Simulation summary

## Ag6GeO8S [I41/amd], neutral V_O
r²SCAN results
change in total supercell magnetisation on introducing a vacancy: 0.00 Bohr magnetons

## Dy2O6S [C2/c]
HSE06 results
remark: 4f levels left out
calculated minimum direct band gap: 7.19 eV

## Mg6Si2Sr [P4/mmm]
r²SCAN results
formation enthalpy: -0.19 eV/atom

## Co2Si [P-62m]
r²SCAN results
formation enthalpy: -0.25 eV/atom
experiment: Co2Si (Pnma): formation enthalpy = -115 kJ/mol (298 K)

## InGaN2 [I-42d], (102) surface
r²SCAN+rVV10 results
surface energy per unit area: 1.94 J/m²

## LiTi3Rh4 [R-3m]
r²SCAN results
calculated band gap: 0.00 eV

## La2Sn2O7 [C2/m]
a learned potential, on slabs that it relaxed and DFT didn't results
area-weighted surface energy of the Wulff shape (MLIP-relaxed slabs, no DFT relaxation): 1.11 J/m²
surface area share of the dominant form in the equilibrium morphology (slabs relaxed by ML potential, not DFT): 23 %
flatness of the Wulff construction from slabs optimized with a machine-learned interatomic potential and not with DFT: 1.08
equilibrium morphology elongation (slabs optimised with an ML potential, not with DFT): 1.04
sphericity of the equilibrium crystal shape from slabs relaxed with a machine-learning potential rather than DFT: 0.95

## In4GeSb2Te [I-42m]
r²SCAN results
shear modulus G: 21 GPa
Young's modulus of elasticity: 55 GPa

## Al5Cu2Y [Immm], (103) facet, slab: large
RPBE results
RPBE E_ad(OH): -1.01 eV

## Sb5Sc8Sn [I-4]
r²SCAN+rVV10 results
volume: 23.4 Å³ per atom

## TaPd15Se32 [P1]
r²SCAN results
shear modulus G: 19 GPa
Young's modulus of elasticity: 50 GPa

## Sb4Te2S [R-3m]
r²SCAN results
shear modulus G: 14 GPa
Young's modulus of elasticity: 33 GPa

## ErPdSn [P-62m], (30-32) facet
r²SCAN results
work function: 3.87 eV

## L21 Ru2SiTi, (331) facet
r²SCAN results
surface energy per unit area: 3.00 J/m²

## Al2IrO6 [P42/mnm]
r²SCAN results
volume: 9.5 Å³ per atom

## Ca2O7Ta2 [P21/c]
r²SCAN results
volume: 14.6 Å³ per atom
experiment: Ca2O7Ta2 (Fd-3m): volume = 12.67 Å³/atom (diffraction)